First-principles data

formula, symmetry, system, functional, remark, result, experiment
Cd3BeSeTe3, P3m1, -, PET-OMat-S (machine-learned potential), -, volume 31.2 Å³ per atom, -
Ti2MnF9, P-3m1, -, DFT-r2SCAN, -, density of states within about 0.4 eV of the Fermi level 0.287 states/eV per atom; spin polarisation near the Fermi level 92.35 %; largest spin moment on one atom 4.390 μB, -
Ta5Mn4Ni, P4/mmm, "+3% biaxial strain in the (001) plane, other dimensions held", MACE-MPA-0 (machine-learned potential), -, "energy relative to the unstrained cell 40.05 meV/atom; mean in-plane stress, positive in tension 13.63 GPa", -
strontium orthovanadate, R-3m, -1.5% biaxial strain parallel to (0001), DFT-PBEsol, -, volume 13.6 Å³ per atom, unstrained Sr3V2O8 (R-3m): volume 14.10 Å³/atom (diffraction)
Cu2BiInSe4, I-42m, -, MACE-MPA-0 (machine-learned potential), -, elastic constant C11 52.28 GPa; elastic constant C12 40.58 GPa; elastic constant C13 38.71 GPa; elastic constant C33 54.64 GPa; elastic constant C44 -6.95 GPa, -
TaS, P63/mmc, -, DFT-PBEsol, -, calculated band gap 0.00 eV, -
Fe5Si, P4/mmm, -, DFT-HSE06, -, calculated band gap 0.00 eV, -
Rb2YBiS4, P2/m, -, DFT-PBEsol, without LO-TO splitting, highest zone-center phonon frequency 261 cm⁻¹, -
Sr2AgCuS2F2, P-4m2, -, GW (G₀W₀@PBE), -, calculated band gap 2.18 eV, -
C22H24S2, P-1, -, rVV10, doubtful, hole mass (harmonic mean over directions) 3.130 m_e, -
AlS2, P-1, -, rev-vdW-DF2, -, volume 22.1 Å³ per atom, -
NbVNi6, P-6m2, -, DFT-r2SCAN, -, formation energy -0.22 eV per atom, -
Ba3HfSnO7, I4mm, -, DFT-PBEsol, -, formation energy -2.92 eV per atom, -
Pt5Si, P-62m, -, MVS, -, density of states within about 0.2 eV of the Fermi level 0.736 states/eV per atom, -
K2Ag2CuPdS4, Cm, -, DFT-r2SCAN, doubtful: the cell's symmetry or starting geometry may have kept it from a lower structure, density 4.783 g/cm³; mean distance to the nearest neighbour 2.557 Å; lattice constant a 11.40 Å; lattice constant b 3.508 Å; lattice constant c 10.28 Å; β of the conventional cell 91.12 °, -
Sc2ZrPd, P4/mmm, -, MS0, -, volume 20.9 Å³ per atom, -
AgPd3Au2Sn8, Pm, -, DFT-HSE06, -, calculated band gap 0.00 eV, -
SbS2, C2/m, +3% biaxial strain parallel to (001), HSE06+D3(BJ), -, calculated band gap 1.53 eV, -
KAlS2, C2, -, PET-MAD-S 1.6 (machine-learned potential), -, lowest optical phonon at the zone centre (negative if imaginary) 40.31 cm⁻¹, -
Co3Fe3Cu2, Cmmm, -, DFT-HSE06, doubtful: the cell isn't fully relaxed, formation energy -0.09 eV per atom, -
LaFCl2, R3m, +1.5% uniaxial strain along [1-100], PBEsol+D3, doubtful: it relaxed to a cell whose proportions differ from the given one's by over 8%, mean electron effective mass 8.00 electron masses, -
BaSe2Mo2O11, Cmc21, "+2.25% biaxial strain parallel to (010), zero out-of-plane strain", optB88-vdW, -, mean electron effective mass 2.41 electron masses, -
Fe7Pd9, I4/mmm, -0.5% biaxial strain parallel to (110), PBEsol+DMFT, not the ground state, largest lasting moment of a d shell in the paramagnet 2.833 μB; largest instantaneous moment of a d shell 2.967 μB, -
potassium hexafluoroiridate(V), R-3m, -, PBEsol+SOC, -, "largest spin moment on one atom 0.598 μB; largest orbital moment on one atom, in size 0.205 μB", -